DFT results

Within QSGW with the vertex, lithium thiogallate (Pna21) (on the r2SCAN structure) is found to have a calculated least direct gap of 5.07 eV. In experiments on it, the band gap is 4.15 eV (orthorhombic Pna21, single crystal, optical absorption).

B2 TiOs was studied in r²SCAN+D4, where its formation energy equals -0.81 eV/atom.

Within rev-vdW-DF2, indium fluoride (R-3c) is found to have a formation energy of -2.57 eV/atom. Experiment gives it a formation enthalpy of -1189 kJ/mol.

Within r²SCAN+rVV10, tarapacaite (potassium chromate) is found to have a volume of 16.0 Å³/atom. Measurements on it find a volume of 16.84 Å³/atom (diffraction).

orthorhombic germanium disulfide (Fdd2) was studied in OFR2, where its volume equals 25.7 Å³/atom. Experiment gives it a volume of 24.82 Å³/atom (diffraction).

AlV4S8 (F-43m) was studied in HSEsol, where its calculated band gap equals 1.23 eV.

bütschliite K2Ca(CO3)2 was studied in revPBE+D3, where its lattice constant a equals 5.439 Å and its lattice constant c equals 18.141 Å. Measurements on it find a = 5.387, c = 18.16 Å (diffraction).

Within rVV10, Magnéli phase V5O9 is found to have a volume of 10.3 Å³/atom. When it is measured, the volume is 10.00 Å³/atom (diffraction).

Within G0W0@r²SCAN, Rb3Ta2AsS11 (Cc) (on the r2SCAN+rVV10 structure) is found to have a calculated band gap of 3.31 eV. In experiments on it, the optical gap is 2.21 eV (powder, electronic absorption spectroscopy).

Within BEEF-vdW, cubic gallium antimonide is found to have a calculated band gap of 0.00 eV. Experimentally, it has a band gap of 0.67 eV (zincblende, 300 K).

Within MS2, orthorhombic platinum silicide (Pnma) is found to have a formation energy of -0.56 eV/atom. In experiments on it, the formation enthalpy is -120 kJ/mol (298.15 K).

NaSb (P21/c) was studied in HSE06, where its calculated band gap equals 0.90 eV. In the lab, NaSb (P21/c) shows a band gap of 0.82 eV.

CuFeS2 (I-42d) was studied in vdW-DF3-opt2 (remark: the same as without the splitting, since it is a metal in vdW-DF3-opt2), where its highest phonon at Γ with LO-TO splitting equals 374 cm⁻¹.

alpha-Sn (Fd-3m) was studied in rVV10 (remark: the same as without the splitting, since it has no polar mode), where its highest phonon at Γ with LO-TO splitting equals 170 cm⁻¹. In the lab, Sn (Fd-3m) shows a zone-centre LO phonon of 197 cm⁻¹ (α, 300 K).

B1 calcium telluride was studied in LAK, where its isotropic shear modulus equals 25.9 GPa, its isotropic Young's modulus equals 63.7 GPa, its isotropic Poisson's ratio equals 0.230, its elastic constant C11 equals 85.7 GPa, its elastic constant C12 equals 16.1 GPa and its elastic constant C13 equals 16.1 GPa.

Within G0W0@r²SCAN, plus r²SCAN's shift by spin-orbit coupling, orthorhombic palladium diselenide (on the r2SCAN structure) is found to have a calculated least direct gap of 1.38 eV.

C15 GdPt2 was studied in r²SCAN+D4, where its formation energy equals -1.14 eV/atom. As measured, it has a formation enthalpy of -299.9 kJ/mol (powder, direct synthesis calorimetry).

perovskite potassium cobalt fluoride (Pm-3m) was studied in AM05 (remark: the highest polar mode's), where its TO phonon at Γ equals 409 cm⁻¹.

Within PBE, galena (PbS) (Fm-3m) is found to have a formation energy of -0.54 eV/atom. Measurements on PbS (Fm-3m) find a formation enthalpy of -100 kJ/mol (298 K).

Within r²SCAN0, thiospinel manganese thiochromite is found to have a net magnetic moment of 1.57 μB/atom. Experimentally, it has a saturation moment per atom of 0.1857 μB (powder, 4.2 K, magnetisation).

Within rev-vdW-DF2, BeAlSiO4(OH) (P21/c) is found to have a formation energy of -2.70 eV/atom. In the lab, BeAlSiO4(OH) (P21/c) shows a formation enthalpy of -2533 kJ/mol, or -2.9169 eV/atom (euclase, 298 K).

zircon-type neodymium vanadate (on the r2SCAN structure) was studied in LC-ωPBE (remark: 4f levels left out), where its calculated least direct gap equals 9.99 eV. In the lab, it shows an optical gap of 3.72 eV (at room temperature, by reflectance and optical absorption, on a single crystal).

ZrPt (Cmcm) was studied in optB86b-vdW, where its lattice constant a equals 3.423 Å, its lattice constant b equals 10.356 Å and its lattice constant c equals 4.289 Å.

tetragonal barium tungstate was studied in rVV10, where its isotropic shear modulus equals 26.4 GPa, its isotropic Young's modulus equals 69.8 GPa, its isotropic Poisson's ratio equals 0.322, its elastic constant C11 equals 99.9 GPa, its elastic constant C12 equals 60.1 GPa and its elastic constant C13 equals 46.3 GPa.

Within r²SCANh, L12 FePd3 is found to have a lattice constant a of 3.858 Å. Experimentally, it has a = 3.84 Å (L1_2 (AuCu3 type)).

pyrochlore yttrium dititanate was studied in revTPSS, where its isotropic shear modulus equals 105 GPa, its isotropic Young's modulus equals 267 GPa, its isotropic Poisson's ratio equals 0.270, its elastic constant C11 equals 342 GPa, its elastic constant C12 equals 119 GPa and its elastic constant C13 equals 119 GPa. In experiments on it, the C11 is 329.5 GPa (single crystal, resonant ultrasound spectroscopy).

V4O7 (P-1) (on the r2SCAN+U structure) was studied in HISS, where its calculated band gap equals 2.74 eV. Measurements on V4O7 (P-1) find a band gap of 0.15 eV.

Within rev-vdW-DF2, CuSe3Br (Pmna) is found to have a formation energy of -0.13 eV/atom.

Within MS2, orthorhombic osmium diboride is found to have a formation energy of -0.10 eV/atom.

lithium metaborate (P21/c) was studied in HSE06+D3, where its lattice constant a equals 5.805 Å, its lattice constant b equals 4.331 Å, its lattice constant c equals 6.292 Å and its cell angle β equals 116.16 degrees. Experiment gives it a = 5.853, b = 4.346 Å (monoclinic, infinite BO2 chains, single crystal, P2_1/c setting, single-crystal XRD, on the paper's own axes).

brucite magnesium hydroxide (P-3m1) was studied in LAK, where its lattice constant a equals 3.146 Å and its lattice constant c equals 4.702 Å. When Mg(OH)2 (P-3m1) is measured, a = 3.12, c = 4.73 Å (CdI2 type (C6)).

Within HSEsol, rock salt strontium sulfide (Fm-3m) is found to have an electronic permittivity of 4.31. When it is measured, the electronic permittivity is 4.4 (rock-salt).